First-principles data

[DFT (PBEsol)] ordered Mg₀.₃₇₅Zn₀.₆₂₅O (#8), (100) in-plane biaxial strain of -0.75%: lattice parameter a = 11.81 angstrom, b lattice parameter = 3.237 angstrom, lattice parameter c = 11.18 angstrom, density = 4.652 g/cm3, average nearest-neighbor distance = 1.965 angstrom, shortest bond length from Zn to its first coordination sphere = 1.960 angstrom
[r2SCAN meta-GGA] lead zinc telluride (PbZnTe₂) (#166): lattice parameter a = 4.296 angstrom, lattice parameter c = 21.62 angstrom, density = 7.611 g/cm3, average nearest-neighbor distance = 2.994 angstrom, shortest bond length from Zn to its first coordination sphere = 2.915 angstrom, longest Zn bond length in the first coordination shell = 2.915 angstrom
[revTPSS] zirconium titanium nitride (Zr₂TiN₃) (#139): density of electronic states g(E) within roughly 0.2 eV on either side of the Fermi level = 0.375 states/eV per atom
[PET-OMat-S (machine-learned potential)] B5 In3 N8 (#25) (remark: doubtful: it includes the strain energy of another functional's geometry): formation enthalpy = -0.16 eV/atom
[PET-MAD-S 1.6 (machine-learned potential)] C1 Hf1 N3 Zr3 (#160), (0001) in-plane biaxial strain of +2.4%: energy relative to the unstrained structure = 17.46 meV per atom, average in-plane normal stress (+ tensile, − compressive) = 9.384 GPa
[HSE06@PBE] Ag2 As1 O4 Tl1 (#121): calculated direct gap E_g,dir = 3.230 eV
[PBE+D3(BJ)] titanium disulfide (TiS₂) (#164), (0001) in-plane biaxial strain of -3%: lowest zone-center optical phonon frequency (negative if imaginary) = 190.3 cm⁻¹
[revPBE] tungsten disulfide (WS₂), 2D slab: EA = 3.84 eV
[PBE+D3(BJ)] platinum molybdenum rhenium sulfide (PtMo₂ReS₈) (#156): formation enthalpy = -0.55 eV/atom
[DFT (PBE)] TaZrCN (P3m1), -2.4% uniaxial strain along [1-100]: volume = 11.8 Å³ per atom
[DFT (PBEsol)] lead selenite (PbSeO₃), 2D slab, biaxial in-plane strain ε = -0.75%: EA = 2.21 eV
[DFT (PBEsol)] cubic Laves phase YRh₂: volume = 17.2 Å³ per atom [measured: volume = 17.56 Å³/atom (diffraction)]
[DFT (PBEsol)] ordered MoS₀.₅SeTe₀.₅ (#156), (0001) in-plane biaxial strain of -1.6%: calculated bandgap = 0.48 eV
[PET-OMat-S (machine-learned potential)] FeB-type LaSi (Pnma), at 4 GPa: volume = 24.3 Å³ per atom [measured: LaSi (Pnma) at ambient pressure: volume = 25.16 Å³/atom (diffraction)]
[DFT (PBEsol)] cadmium nickel oxide (CdNi₂O₄) (#227): density = 6.468 g/cm3, average nearest-neighbor distance = 1.977 angstrom, lattice parameter a = 8.450 angstrom, average Cd-site bond length (4 nearest neighbors) = 2.139 angstrom
[DFT (PBEsol)] CaIn2Se4 (Aem2): calculated direct gap E_g,dir = 1.383 eV
[PET-MAD-S 1.6 (machine-learned potential)] As1 Ga3 N1 P1 (#8), (001) in-plane biaxial strain of +2%: energy relative to the unstrained structure = 7.495 meV per atom, average in-plane normal stress (+ tensile, − compressive) = 3.340 GPa
[PET-OMAD-S (machine-learned potential)] hexagonal close-packed magnesium (remark: without LO-TO splitting): highest Γ-point phonon frequency = 251 cm⁻¹ [measured: highest zone-centre phonon = 7.23 THz (hcp, 290 K, Γ3+ mode, from force-constant fit to measured phonon data)]
[HSE06@PBE] ilmenite-type magnesium metastannate, under 5 GPa pressure: calculated direct gap E_g,dir = 4.884 eV
[vdW-DF-C09] aluminum diboride (AlB₂) (#191): calculated bandgap = 0.00 eV
[PBE+U] rubidium cadmium iron fluoride (RbCdFeF₆) (#74): volume = 17.6 Å³ per atom
[HSE06@PBE] cubic cesium iodide: calculated bandgap = 4.57 eV [measured: band gap = 6.4 eV (host lattice of activated phosphor)]
[DFT (PBEsol)] ordered SnGe₁.₅Si₀.₅N₄ (#8), ε = +2.4% along [001], all other strain components zero: calculated direct gap E_g,dir = 0.832 eV
[rSCAN] PbTi2SnSe6 (P4/mmm) (remark: doubtful): density of electronic states g(E) within roughly 0.2 eV on either side of the Fermi level = 0.342 states/eV per atom
[GFN1-xTB (tight binding)] ordered AlP₀.₈₇₅As₀.₁₂₅ (#25): lowest zone-center optical phonon frequency (negative if imaginary) = 69.42 cm⁻¹
[DFT (PBE)] C1 Ge5 Si6 (#156), (0001) in-plane biaxial strain of -0.8%: calculated bandgap = 0.00 eV
[DFT (PBE)] praseodymium titanium oxide (PrTiO₃) (#167): volume = 12.2 Å³ per atom
[DFT (PBE)] CdGeNAs (P3m1), at 1 GPa: lattice parameter a = 3.784 angstrom, lattice parameter c = 6.391 angstrom, density = 5.742 g/cm3, average nearest-neighbor distance = 2.108 angstrom, shortest bond length from Cd to its first coordination sphere = 2.277 angstrom, longest Cd bond length in the first coordination shell = 2.277 angstrom
[DFT (PBEsol)] ordered Hf₀.₅Zr₀.₅GeO₄ (#82): K_0 = 227 GPa
[DFT-LDA] beta′-AuZn: density of electronic states g(E) within roughly 0.2 eV on either side of the Fermi level = 0.228 states/eV per atom, average Fermi velocity = 15.37 10⁵ m/s, Voigt–Reuss–Hill shear modulus = 27.29 GPa, Young's modulus E in the Hill approximation = 77.44 GPa, c11 = 169.6 GPa, c12 = 154.5 GPa [measured: C11 = 141.8 GPa (single crystal, ultrasonic pulse echo), C12 = 133.9 GPa (single crystal, experiment)]
[PET-OMat-S (machine-learned potential)] silver sodium chloride (AgNaCl₂) (#166) (remark: without LO-TO splitting): highest Γ-point phonon frequency = 181 cm⁻¹
[DFT-LDA] AlBN2 (P-6m2): calculated bandgap = 1.80 eV